Computed values

compound & space group & system & theory & remark & calculated smallest direct gap [eV] & lab value \\
\hline
Sn4GeS4Se6 & P3m1, no. 156 & - & r²SCAN0 & - & 1.991 & - \\
Li2TeO3 & P321, no. 150 & - & DFT-PBEsol & - & 3.153 & - \\
CaS & P6_3/mmc, no. 194 & -1% uniaxial strain along [11-20] & DD-PBE0 & - & 4.232 & unstrained CaS (Fm-3m): smallest direct gap 5.3 eV \\
RbTaF6 & Fm-3m, no. 225 & - & DFT (LDA) & - & 6.631 & - \\
ordered Ga0.5Al0.5N & Pmmn, no. 59 & at 8 GPa & DFT-HSE06 & - & 4.095 & - \\
PbZn5S4Te2 & Cm, no. 8 & on the lattice of HgZn5S4Te2 & DFT-r2SCAN & - & 1.757 & - \\
Ca2PdSe & R-3m, no. 166 & - & DFT-PBEsol & - & 0.341 & - \\
CdO & Fm-3m, no. 225 & -0.75% biaxial strain in the (110) plane & mBEEF & doubtful: the gap is so narrow that the bands may be crossed or inverted & 1.241 & unstrained CdO (Fm-3m): smallest direct gap 2.28 eV (100 K, thermoreflectance) \\
SrCaNCl & R3m & - & DFT-HSE06 & - & 3.184 & - \\
CoAsS & Pmn2_1, no. 31 & +3.6% shear strain between [010] and [001] & DFT-HSE06 & - & 1.745 & - \\
Na2PbGeSe4 & Cm, no. 8 & +0.75% biaxial strain in the (010) plane & LC-ωPBE & - & 6.827 & - \\
LaPtSbO6 & P312, no. 149 & +1.6% biaxial strain in the (0001) plane & DFT-HSE06 & - & 4.123 & - \\
Cd3Se2Te & C2, no. 5 & on the lattice of Hg3Se2Te & DFT-HSE06 & - & 0.711 & - \\
CsRb2Au3Bi2 & R-3m, no. 166 & - & DFT-r2SCAN & - & 1.353 & - \\
ordered Mg0.75Cd0.25S & R-3m, no. 166 & - & DD-r²SCANH & - & 3.976 & - \\
Na3LiSr2O4 & Cm & -2% biaxial strain in the (100) plane & DFT-HSE06 & - & 4.430 & - \\